Task: estimate the DFT-HSE06 result for the (100) HgZn₂SSe₂ surface [I4̄m2, #119] (8.0 Å thick film).
Answer: EA 4.00 eV

In experiments on CeO2 (Fm-3m), the ionisation energy is 7.7 eV (film, (111) face, photoelectron spectroscopy).
Task: estimate the optB88-vdW result for the (111) facet of ceria (CeO₂) (6.2 Å thick film).
Answer: ionization energy 6.37 eV

Q: What does WC give for a neutral native gallium interstitial in In₂GaAl₃Sb₆ (indium gallium aluminum antimonide) [P3m1, #156] (calculated in a cell of 36 atoms)?
A: The calculated gap between the highest occupied and lowest unoccupied levels is 0.000 eV.

Task: estimate the DFT-PBEsol result for an arsenic atom occupying an antimony lattice site in Y₄SiSb₂ [I4̄2d, #122] (1 out of 8).
Answer: substitution energy E_sub -0.48 eV

Q: What does MS0 give for Sr6AgIn [C2/m]?
A: The DOS within ~0.4 eV of EF is 0.906 states/eV per atom.

Q: What does BEEF-vdW give for the (112̄0) facet of MnCuGa intermetallic [P6̄m2, #187] (10.2 Å thick film)?
A: The magnetic moment per atom is 1.07 μB per atom.

Q: What does PET-OMat-S (machine-learned potential) give for a niobium atom occupying a tantalum lattice site in TaW intermetallic [P4/nmm, #129] (1 out of 16)?
A: The substitution energy E_sub is 0.09 eV.

Q: What does DFT-HSE06 give for the (110) facet of Ti₂W intermetallic [I4/mmm, #139] (13.5 Å thick film) (remark: doubtful: it includes the strain energy of another functional's geometry)?
A: The surface energy γ is 2.28 J m-2.

Q: What does DFT-PBEsol give for WTiO₄ (tungsten titanium oxide) [I4̄m2, #119] (remark: doubtful: a reported test of magnetic order or of stability may not show what is said of it)?
A: The DOS within ~0.4 eV of EF is 0.317 states/eV per atom.

Q: What does MACE-MPA-0 (machine-learned potential) give for a neutral niobium vacancy in Hf₂Ta₂NbC₅ (hafnium tantalum niobium carbide) [I4/mmm, #139] (vs. pure elements, 50 atoms/cell)?
A: The defect formation enthalpy ΔHf is 5.27 eV.

Task: estimate the MS1 result for the (110) surface of TlCu3S2 [C2/m] (10.9 Å film).
Answer: ionization energy 4.41 eV

Q: What does HSEsol give for the (110) PbBrI surface [Pnma, #62] (10.0 Å thick film) (remark: doubtful: it includes the strain energy of another functional's geometry)?
A: The surface energy γ is 0.20 J m-2.